* AlCoIrZr in F$\bar{4}$3m, no. 216, +2.4% (001) biaxial strain: SCAN average DOS within approximately ±0.2 eV of the Fermi level 0.248 states/eV per atom, mean magnitude of the group velocity on the Fermi surface 5.113 10⁵ m/s, spin polarization P close to the Fermi level 99.41 %, largest on-site spin moment 1.411 μB
* ZnFe$_2$Au in P4/mmm, no. 123: r2SCAN meta-GGA average DOS within approximately ±0.2 eV of the Fermi level 0.566 states/eV per atom, mean magnitude of the group velocity on the Fermi surface 4.619 10⁵ m/s, spin polarization P close to the Fermi level -50.57 %, largest on-site spin moment 3.009 μB
* body-centered tetragonal indium metal, uniaxial [001] strain of +1%: r2SCAN meta-GGA average DOS within approximately ±0.2 eV of the Fermi level 0.403 states/eV per atom, mean magnitude of the group velocity on the Fermi surface 16.29 10⁵ m/s, isotropically averaged Drude plasma energy 10.65 eV, bare in-plane plasma frequency ω$_p$,ab 10.47 eV, Drude ħω_p (c-axis component) 10.99 eV, product of resistivity and electron mean free path, averaged over directions 7.432 10⁻¹⁶ Ω m²; vs experiment: unstrained In (I4/mmm): plasma energy = 10.9 eV (unrestricted Drude plus two-Lorentz fit)
* In$_4$NPAs$_2$ in R3m, no. 160, uniaxial strain ∥ [1$\bar{1}$00]: +2%, transverse dimensions constant: HSE06 hybrid DFT average DOS within approximately ±0.2 eV of the Fermi level 0.051 states/eV per atom, strain energy 2.987 meV/atom, axial stress under uniaxial loading (tensile positive) 1.926 GPa
* dicobalt boride in I4/mcm, no. 140: r2SCAN meta-GGA average DOS within approximately ±0.2 eV of the Fermi level 0.477 states/eV per atom, spin polarization P close to the Fermi level -51.35 %, largest on-site spin moment 1.437 μB; vs experiment: ordered moment = 0.81 μB (single crystal, for Co, magnetometry)
* Sn$_2$Ge$_3$C in P3m1, no. 156, +1.2% (10$\bar{1}$0) biaxial strain: HISS average DOS within approximately ±0.2 eV of the Fermi level 0.061 states/eV per atom, strain energy 3.502 meV/atom, mean in-plane stress σ$_∥$ (positive = tensile) 2.164 GPa
* AlMn$_3$Cr$_2$ in P4/mmm, no. 123: DFT (PBEsol) average DOS within approximately ±0.2 eV of the Fermi level 0.701 states/eV per atom, Voigt–Reuss–Hill shear modulus 137.8 GPa, polycrystalline Young's modulus (Hill) 349.7 GPa, elastic stiffness coefficient c$_{11}$ 465.4 GPa, elastic stiffness coefficient c$_{12}$ 161.0 GPa, elastic stiffness coefficient c$_{13}$ 149.5 GPa
* GaIn$_2$Te$_2$Se in P$\bar{3}$m1, no. 164, ε$_{biax}$ = +3% in the (11$\bar{2}$0) plane, all other strains zero: optPBE-vdW (remark: doubtful) average DOS within approximately ±0.2 eV of the Fermi level 0.486 states/eV per atom